crystal & symmetry & system & measured & functional & remark & result \\
\hline
CuFeO3 & R-3 & - & - & r²SCAN+U & - & bulk modulus B_0 207 GPa \\
Mg2BN2Cl & C2/c & - & - & DFT (r2SCAN) & - & modulus of rigidity 28 GPa; tensile modulus 75 GPa \\
orthorhombic silicon phosphide(001) slab & - & - & - & r²SCAN+rVV10 & - & E_surf 0.14 J/m2 \\
Hf5Ge3 & P63/mcm & (10-12) surface & - & DFT (r2SCAN) & - & vacuum work function 3.96 eV \\
zinc-blende boron phosphide & - & - & density 2.89 g/cm³, cohesive energy 5.2 eV per atom (zincblende) & DFT (r2SCAN) & - & ρ_calc 2.97 g/cm^3; formation energy with respect to competing phases -294 meV atom⁻¹; atomisation energy per atom 5.27 eV atom⁻¹ \\
Li6O(AsO4)Br & F-43m & ion: Li, by: vacancy, directions: 1 & - & a learned potential (on structures that it relaxed and DFT didn't) & - & E_m(V_Li) along the lowest-barrier path (MLIP) 0.33 eV \\
anti-Ruddlesden–Popper Ca4As2O & I4/mmm & - & - & the RPA on formation and cohesion (on r²SCAN's orbitals) & from grey As & formation energy from exact exchange plus RPA correlation (EXX+RPA) -1.89 eV atom⁻¹ \\
MgCo4(TeO3)4Cl2 & C2/c & - & - & r²SCAN+U+rVV10 & - & site magnetic moment (max.) 2.58 μ_B; μ_0M_s 0.00 T; E(lowest non-FM order) − E(FM) -5 meV per magnetic atom \\
Ti4GeN2 & Cmcm & - & - & DFT (r2SCAN) & - & magnetic moment 0.00 Bohr magnetons per atom \\
WAl4 & Cm & - & - & DFT (r2SCAN) & - & E_form -0.15 eV atom⁻¹ \\
half-Heusler MnNiSb(100) slab & - & - & - & DFT (r2SCAN) & - & E_surf 1.47 J/m2 \\
Hf5CoSn3 & P6_3/mcm & - & - & DFT (r2SCAN) & - & bulk modulus B_0 124 GPa \\
Al4V2O9 & P-3c1 & - & - & hybrid DFT (HSE06) & - & E_form -3.00 eV atom⁻¹ \\
A15 V3Sb & Pm-3n & - & band gap 0 eV (A15, a metal, no gap) & PBEsol+DMFT at 600 K with a fixed double counting, paramagnetic & - & charge gap of the paramagnetic DMFT solution 0.0 eV; DMFT quasiparticle mass enhancement m*/m_b 1.29; Sommerfeld coefficient γ per formula unit from DMFT 5.6 mJ/(mol K²); equal-time local moment from DMFT 1.905 μ_B; DMFT persistent local moment 0.14 μ_B \\
Hf4CuSi4(112) slab & C2/m & - & - & DFT (r2SCAN) & - & vacuum work function 4.24 eV \\
MgInCl3 & P6_3/mmc & - & - & hybrid DFT (HSE06) & - & computed bandgap 4.64 eV \\
fcc nickel(110) slab & - & - & work function 5.04 eV (fcc, single crystal, (110) face, photoemission) & DFT (r2SCAN) & - & vacuum work function 4.45 eV \\
yttrium disulfide (YS2) & P2_1/c & - & - & DFT (r2SCAN) & - & computed direct band gap 1.49 eV; computed electronic band gap E_g with SOC included 0.69 eV \\
Ba4SrO5 & I4/m & - & - & DFT (r2SCAN) & - & ρ_calc 5.82 g/cm^3; formation energy with respect to competing phases 15 meV atom⁻¹; atomisation energy per atom 5.20 eV atom⁻¹ \\
schiavinatoite (NbBO4) & - & - & - & r²SCAN, quasi-harmonic to first order & - & average linear CTE at 300 K (r2SCAN) 3.3 ppm/K; mean linear CTE (300–1000 K, r2SCAN) 4.9 ppm/K; Grüneisen γ (300 K, r²SCAN) 0.94; r2SCAN thermal pressure coefficient at 300 K 2.63 MPa/K \\
Ga2AlN3 & Imm2 & - & Ga2AlN3 (alloy, P63mc): band gap 4.09 eV (film, photoluminescence peak) & hybrid DFT (HSE06) & - & computed direct band gap 3.77 eV \\
InAlO3 & P63/mmc & - & - & DFT (r2SCAN) & - & bulk modulus B_0 208 GPa \\
Ca5Se4S & Immm & - & - & DFT (r2SCAN) & - & magnetic moment 0.00 Bohr magnetons per atom \\
Tl2NiMn2O6 & R-3 & - & - & derived from the RPA on the spins' coupling (on r²SCAN+U's orbitals) & - & absolute total-energy difference between ferromagnetic order and the most favorable alternative spin ordering in the random-phase approximation 27 meV per magnetic atom \\